compound  space group  system  theory  average volume per atom [Å³/atom]  experimental value
CsErZnTe3  Cmcm  -  r2SCAN meta-GGA  36.3  volume = 35.01 Å³/atom (153 K, diffraction)
HP-Bi$_2$O$_3$  -  -  r2SCAN meta-GGA  16.1  Bi2O3 (P-421c): volume = 16.91 Å³/atom (diffraction)
Cs$_2$O$_{12}$Sr$_2$W$_3$  C2  -  r2SCAN meta-GGA  19.9  -
Ba$_3$Nb$_2$O$_8$  R-3m  -  r2SCAN meta-GGA  21.3  -
S$_2$ScY  Fd-3m  -  GGA-PBEsol  18.7  -
Cs2SrBeI6  Cmc21  -  r2SCAN meta-GGA  49.7  -
La3Po4  I-43d  -  r2SCAN meta-GGA  35.3  -
Cu$_9$P$_4$  Pm-3m  -  r2SCAN meta-GGA  13.0  -
Nb$_3$Si$_2$  P4/mbm  -  r2SCAN meta-GGA  15.9  -
scheelite-type O$_4$ScV  I4$_1$/a  -  r2SCAN meta-GGA  10.4  O4ScV (I41/amd): volume = 11.72 Å³/atom (diffraction)
Sr2GaSi3  P-6m2  -  r2SCAN meta-GGA  23.3  -
TcNiH2  R-3m  -  r2SCAN meta-GGA  7.3  -
Cs$_2$KNO$_3$  I4cm  -  r²SCAN+rVV10  23.3  -
Ag$_2$Br$_6$Zr  R-3  -  r²SCAN+D4  29.0  -
pilsenite (Bi$_4$Te$_3$)  -  -  r²SCAN+D4  35.0  volume = 34.22 Å³/atom (diffraction)
La3Ga  Pm-3m  -  GGA-PBEsol  28.3  -
ThNBr  P4/nmm  -  optB86b-vdW  21.1  -
Br$_2$Sr$_3$Tl$_2$  I4/mmm  -  r²SCAN+rVV10  31.2  -
CaIr$_2$P$_2$  P3$_2$21  -  r²SCAN+rVV10  17.7  volume = 17.74 Å³/atom (diffraction)
B$_6$Mg$_4$O$_{13}$  I-43m  -  r2SCAN meta-GGA  9.1  -
Y3PtCd5  P-6  -  GGA-PBEsol  22.6  -
CdCsSe$_3$Y  Cmcm  -  r2SCAN meta-GGA  32.1  volume = 30.91 Å³/atom (153 K, diffraction)
rhombohedral Sb$_2$Te$_3$  -  -  optB86b-vdW  32.6  volume = 31.24 Å³/atom (diffraction)
B$_2$F$_2$O$_5$Sc$_2$  I-42m  -  r2SCAN meta-GGA  11.6  -
H$_2$Ti  P6$_3$/mmc  spin-unpolarized  r2SCAN meta-GGA  7.2  H2Ti (Fm-3m): volume = 7.25 Å³/atom (diffraction)
Li2CoRhO4  P2/m  -  GGA-PBEsol  8.6  -
BiTeTh  I4/mmm  -  r²SCAN+rVV10  31.0  -
LaNRh$_2$Si$_2$  I4/mmm  -  r2SCAN meta-GGA  15.8  -
CsTe$_2$Y$_3$Zn$_4$  P-3m1  -  r2SCAN meta-GGA  27.6  -
Sr3CaBr8  Pm-3m  -  r²SCAN+rVV10  32.2  -
Al$_2$LiPd  Fm-3m  -  r2SCAN meta-GGA  13.9  volume = 13.81 Å³/atom (diffraction)
CuAu-type InMg  -  -  r2SCAN meta-GGA  22.6  volume = 23.03 Å³/atom (diffraction)